LDA gives ordered Cd0.75Zn0.25S in P3m1 (+2.4% biaxial strain in the (0001) plane) a relative change in the (0001) interplanar spacing of -2.026 %.
GGA-PBEsol predicts that In2GaAlN4 in P3m1 (-1% biaxial strain in the (0001) plane) has an a of 3.301 Å, a unit-cell parameter c of 11.00 Å, a D_calc of 6.117 g/cc, a mean NN distance of 1.988 Å, a minimum first-shell distance around In of 2.091 Å and a longest In bond length in the first coordination shell of 2.170 Å.
PW91 gives VN in P-6m2 (on the lattice of TaN) an average v_F of 2.013 10⁵ m/s.
vdW-DF predicts that Co3Ni4Cu3 in P3m1 (-3% biaxial strain in the (0001) plane, other dimensions held) has a density of states within about 0.2 eV of the Fermi energy of 0.874 states/eV per atom, a spin polarisation near the Fermi level of -57.11 % and a highest spin magnetic moment among all atomic sites of 1.560 Bohr magnetons.
PET-OMAD-S (machine-learned potential) gives W5MoN6 in Imm2 a min. optical phonon freq. at Γ (imag. as negative) of 72.54 cm⁻¹.
rigid-ion Morse (force field) gives α-quartz GeO2 (+1.5% uniaxial strain along [11-20]) an average volume per atom of 17.0 Å^3/atom. Experiment gives unstrained GeO2 (P3121) a volume of 13.54 Å³/atom (298 K, diffraction).
PET-OMat-S (machine-learned potential) predicts that corundum-type In2O3 in R-3c (+1.5% uniaxial strain along [11-20]) has an average volume per atom of 13.3 Å^3/atom. As measured, unstrained In2O3 (R-3c) has a volume of 12.61 Å³/atom (diffraction).
GW (G0W0@PBE) predicts that 2H-SiC in P63mc (at 15 GPa) has a theoretical band gap E_g of 3.09 eV. Experiment gives SiC (2H, P63mc) at ambient pressure a band gap of 3.2 eV.
PET-MAD-S 1.6 (machine-learned potential) gives CuNa2SbI6 in P4/m (remark: without LO-TO splitting) a maximum zone-center phonon frequency (no LO-TO splitting) of 137 cm⁻¹.
GGA-PBE predicts that marcasite-type RuSb2 in Pnnm (-1.2% biaxial strain in the (001) plane) has an average volume per atom of 21.4 Å^3/atom. Measurements on unstrained RuSb2 (Pnnm) find a volume of 21.05 Å³/atom (diffraction).
GGA-PBEsol predicts that RuCuAl4 in P4/nmm (+1% biaxial strain in the (001) plane) has a density of states within about 0.4 eV of the Fermi energy of 0.421 states/eV per atom.
GGA-PBE gives CrTiHfN3 in I4mm (+6.75% shear strain between [110] and [001]) a density of states within about 0.2 eV of the Fermi energy of 0.347 states/eV per atom, a spin polarisation near the Fermi level of -10.66 %, a highest spin magnetic moment among all atomic sites of 2.081 Bohr magnetons, an energy difference ΔE with respect to the unstrained lattice of 18.28 meV per atom and a shear stress of 8.555 GPa.
r²SCAN gives PbZn2SeTe2 in Imm2 an average volume per atom of 31.8 Å^3/atom.
GGA-PBEsol gives AuCu3-type YPt3 a C44 of 106.7 GPa, a ν_VRH of 0.309, a longitudinal wave velocity of the polycrystalline aggregate of 4.326 km/s, a polycrystalline shear wave velocity of 2.276 km/s and a Debye temperature (elastic) of 296.1 K.
PET-OMat-S (machine-learned potential) gives ZrRuSi2 in Pmn21 an arithmetic mean of the Voigt and Reuss shear moduli of 58.08 GPa, a Young's modulus E in the Hill approximation of 156.4 GPa, a ν_VRH of 0.347, a longitudinal wave velocity of the polycrystalline aggregate of 6.064 km/s, a polycrystalline shear wave velocity of 2.938 km/s and a Debye temperature (elastic) of 395.7 K.
PBE+D3(BJ) gives ordered NbS1.5Se0.5 in P3m1 an enthalpy of formation of -1.11 eV/atom.
GGA-PBE gives AlBAsSb in R3m an enthalpy of formation of 0.03 eV/atom.
GGA-PBEsol predicts that BaCl2 in P-62m (-1% uniaxial strain along [0001]) has an a of 8.043 Å, a unit-cell parameter c of 4.556 Å, a D_calc of 4.064 g/cc, a mean NN distance of 3.128 Å, a minimum first-shell distance around Ba of 3.034 Å and a longest Ba bond length in the first coordination shell of 3.332 Å. Experimentally, unstrained BaCl2 (Pnma) has a density of 3.9 g/cm³ (298 K). Experimentally, unstrained BaCl2 (hexagonal, P-62m) has a = 8.113, c = 4.675 Å.
PBE+D4 predicts that Al5As3Sb2 in Imm2 (remark: doubtful: it includes the strain energy of another functional's geometry) has an enthalpy of formation of -0.25 eV/atom.
PBE+D3(BJ) predicts that MoReS2Se2 in P-6m2 (+1.2% biaxial strain in the (0001) plane) has a relative change in the (0001) interplanar spacing of -1.017 %.
GGA-PBE predicts that Y3CoSi3 in C2/m has a highest spin magnetic moment among all atomic sites of 0.000 Bohr magnetons.
WC gives cubic LaAlO3 in Pm-3m (+3.38% shear strain between [001] and [110]) (remark: without LO-TO splitting) a maximum zone-center phonon frequency (no LO-TO splitting) of 702 cm⁻¹.
GGA-PBEsol predicts that Ba2AlTaO6 in P4/mmm has a D_calc of 7.519 g/cc, a mean NN distance of 2.130 Å, an a of 3.997 Å, a unit-cell parameter c of 7.997 Å and a mean bond length between the Ba site and its 12 nearest neighbours of 2.832 Å.
PW91 gives Pt3IrGeSi3 in Pm (at 16 GPa) an average volume per atom of 14.5 Å^3/atom.